{"formula": "hexagonal tungsten disilicide", "case": "(112̄0) biaxial strain, ε = -1%", "xc": "r2SCAN", "mean atomic volume [A^3/atom]": 13.2, "expt.": "unstrained WSi2 (I4/mmm): volume 13.48 Å³/atom (diffraction)"}
{"formula": "Bi₂SbTe₃", "sg": "P3̄m1", "xc": "PBEsol", "mean atomic volume [A^3/atom]": 31.2}
{"formula": "Ti-Co-Ag-Al compound TiCoAgAl", "sg": "P4mm", "case": "(001) biaxial strain, ε = -1.2%", "xc": "PBEsol", "mean atomic volume [A^3/atom]": 13.9}
{"formula": "HgZnSSe", "sg": "P3m1", "xc": "Stillinger-Weber (force field)", "mean atomic volume [A^3/atom]": 23.6}
{"formula": "HfZrN₂ (hafnium zirconium nitride)", "sg": "P6̄m2", "xc": "r2SCAN", "mean atomic volume [A^3/atom]": 12.1}
{"formula": "LiNbO3", "sg": "Pna21", "case": "+1.2% biaxial strain in the (001) plane", "xc": "PBEsol", "mean atomic volume [A^3/atom]": 10.7, "expt.": "unstrained LiNbO3 (R3c): volume 10.62 Å³/atom (300 K, diffraction)"}
{"formula": "ZnIn6GeN8", "sg": "P3m1", "xc": "SevenNet-0 (machine-learned potential)", "mean atomic volume [A^3/atom]": 15.0}
{"formula": "SnSiS₄", "sg": "C2", "xc": "MACE-MPA-0 (machine-learned potential)", "mean atomic volume [A^3/atom]": 28.3}
{"formula": "Au-Cu-Sn compound AuCuSn₈", "sg": "C222", "case": "(001) biaxial strain, ε = +0.5%", "xc": "optB88-vdW", "mean atomic volume [A^3/atom]": 25.7}
{"formula": "GeSi3", "sg": "P2/m", "case": "+0.8% biaxial strain in the (001) plane", "xc": "GFN1-xTB (tight binding)", "mean atomic volume [A^3/atom]": 22.8}
{"formula": "WSSe", "sg": "P6̄m2", "case": "(0001) biaxial strain, ε = -2%", "xc": "GFN1-xTB (tight binding)", "mean atomic volume [A^3/atom]": 17.3}
{"formula": "omega-titanium", "case": "at p = 8 GPa", "xc": "PBEsol", "mean atomic volume [A^3/atom]": 15.5, "expt.": "Ti (P63/mmc) at ambient pressure: volume 17.66 Å³/atom (diffraction)"}
{"formula": "rock-salt SnS", "sg": "Fm-3m", "xc": "PBEsol", "mean atomic volume [A^3/atom]": 23.6, "expt.": "volume 24.39 Å³/atom (diffraction)"}
{"formula": "HfTa₂NbC₄ (hafnium tantalum niobium carbide)", "sg": "P2/m", "xc": "PBEsol", "mean atomic volume [A^3/atom]": 11.2}
{"formula": "In4Al2AsSb5", "sg": "P3m1", "xc": "PBEsol", "mean atomic volume [A^3/atom]": 31.7}
{"formula": "HfGeSi", "sg": "Fdd2", "case": "at 1.5 GPa", "xc": "PBE", "mean atomic volume [A^3/atom]": 16.8}
{"formula": "Ruddlesden-Popper Sr₃Mo₂O₇", "sg": "I4/mmm", "case": "(001) biaxial strain, ε = +1%", "xc": "PBE", "mean atomic volume [A^3/atom]": 13.9}
{"formula": "NaLi₂CuTiSe₄", "sg": "P4̄2m", "case": "(001) biaxial strain, ε = -1%", "xc": "PBE", "mean atomic volume [A^3/atom]": 24.9}
{"formula": "Y₂SiGeO₇", "sg": "Cm", "xc": "r2SCAN", "mean atomic volume [A^3/atom]": 13.6}
{"formula": "InGaPAs", "sg": "R3m", "case": "(0001) biaxial strain, ε = -0.5%", "xc": "r2SCAN+D3(BJ)", "mean atomic volume [A^3/atom]": 23.8}
{"formula": "CSi₃", "sg": "P3m1", "xc": "TPSS", "mean atomic volume [A^3/atom]": 14.7}
{"formula": "barium chloride (BaCl₂)", "sg": "P6̄2m", "xc": "PBEsol", "mean atomic volume [A^3/atom]": 28.1, "expt.": "BaCl2 (Fm-3m): volume 32.95 Å³/atom (diffraction)"}
{"formula": "hexagonal sodium antimonide", "case": "at p = 4 GPa", "xc": "PBE+D3(BJ)", "mean atomic volume [A^3/atom]": 24.4, "expt.": "Na3Sb (P63/mmc) at ambient pressure: volume 29.48 Å³/atom (diffraction)"}
{"formula": "HfZrTi2Si4", "sg": "Pmmm", "case": "at 20 GPa", "xc": "PET-OMat-S (machine-learned potential)", "mean atomic volume [A^3/atom]": 14.3}